Simulation summary

crystal	symmetry	system	method	remark	result	expt.
RbNaO	P4/nmm, No. 129	-	DFT-LDA	-	calculated minimum direct band gap 1.141 eV	-
AgO$_2$	Fd$\bar{3}$m, No. 227	-	DFT (PBEsol)	doubtful	density of states N(E) averaged over approximately E$_F$ ± 0.4 eV 1.070 states/eV per atom	-
InGaSe$_3$	-	sheet, uniaxially strained in-plane by -2%, normal to a shortest lattice vector	DFT-LDA	doubtful	VBM depth below vacuum 6.30 eV	-
GeS	Fm-3m	-	rVV10	-	V/N 20.9 Å³ per atom	GeS (Pnma): volume = 20.48 Å³/atom (diffraction)
tin carbide	P$\bar{6}$m2, No. 187	-	r2SCAN meta-GGA	-	ΔH$_f$ 1.64 eV per atom	-
Ga$_5$As$_4$Sb	I$\bar{4}$m2, No. 119	cell parameters taken from Ga$_5$P$_4$Sb	DFT (PBEsol)	-	⟨d$_{NN}$⟩ 2.400 Å; As-site bond length averaged over the 4 nearest neighbours 2.388 Å	-
hexagonal close-packed osmium	-	at a pressure of 4 GPa	DFT (PBE)	-	bulk resistivity × MFP, basal plane 6.437 10⁻¹⁶ Ω m²; ρλ along the c-axis 4.359 10⁻¹⁶ Ω m²	-
TaSi$_2$CGe$_2$	P3m1, No. 156	-	AM05	-	density of states N(E) averaged over approximately E$_F$ ± 0.2 eV 0.352 states/eV per atom	-
NbSiC$_2$	P6$_3$mc, No. 186	-	DFT (PBEsol)	-	ΔH$_f$ 0.13 eV per atom	-
In$_2$B$_3$N$_4$P	R3m, No. 160	-	r2SCAN+rVV10	-	V/N 10.3 Å³ per atom	-
Cs2PtI6	Fm-3m	-	PBE0	-	calculated minimum direct band gap 1.934 eV	band gap = 1.3 eV (powder, experimental gap)
rutile TiO2	P42/mnm	-3% biaxial strain in the (110) plane	Buckingham (force field)	-	strain energy 36.77 meV per atom; mean in-plane stress (negative in compression) -20.79 GPa	-